DFT results

SCAN0 predicts that high-pressure clinoenstatite (MgSiO3) in C2/c (-0.75% biaxial strain in the (001) plane) has a computed band gap of 7.85 eV. When unstrained MgSiO3 (enstatite, Pbca) is measured, the band gap is 8.8 eV (300 K, normal-incidence specular reflectance). r2SCAN+D3(BJ) gives CaAl2O4 in Fd-3m a computed band gap of 5.02 eV. r2SCAN+rVV10+SOC predicts that tetragonal TiGeO₄ in I4₁/a has a computed band gap of 3.07 eV. DD-r2SCANH gives tetragonal Li₂KF₃ in I4/mmm (cell parameters taken from RbLi₂F₃) a computed band gap of 12.95 eV. LDA+SOC gives tetragonal PdZr₂Sb₃ in P4̄m2 a computed band gap of 0.00 eV. HSE06 hybrid DFT predicts that tetragonal InZnScLu in I4/mmm (biaxially strained by +3% in the (110) plane) has a computed band gap of 0.00 eV. SCAN0 predicts that trigonal Al₂InSc₃N₆ in P3̄m1 has a computed band gap of 3.31 eV. rev-vdW-DF2 predicts that SnI4 in P-43m has a computed band gap of 0.50 eV. In experiments on SnI4 (Pa-3), the optical gap is 2.6 eV (film, UV-vis absorption). r2SCAN+D3(BJ)+SOC gives tetragonal ZnAgLi₂Ba in I4mm a computed band gap of 0.00 eV. r2SCAN meta-GGA predicts that tetragonal Nb₂WTa₂ in I4mm has a computed band gap of 0.00 eV. r2SCAN+D3(BJ) gives cubic GaCa₃N in Pm3̄m a computed band gap of 0.00 eV. DD-RSH-CAM gives monoclinic ordered GeS₀.₂₅Se₀.₂₅Te₀.₅ in Pm a computed band gap of 0.95 eV. SCAN0 gives rhombohedral ordered Sn₀.₄Ge₀.₆Se₀.₄Te₀.₆ in R3m a computed band gap of 0.97 eV. vdW-DF-C09 predicts that cubic Sr₄O₃ in P4̄3m has a computed band gap of 0.56 eV. r2SCAN+D3(BJ) gives TaReS3Se in P3m1 a computed band gap of 0.00 eV. rSCAN gives ScInN2 in R3m (+1.5% uniaxial strain along [0001]) a computed band gap of 1.54 eV.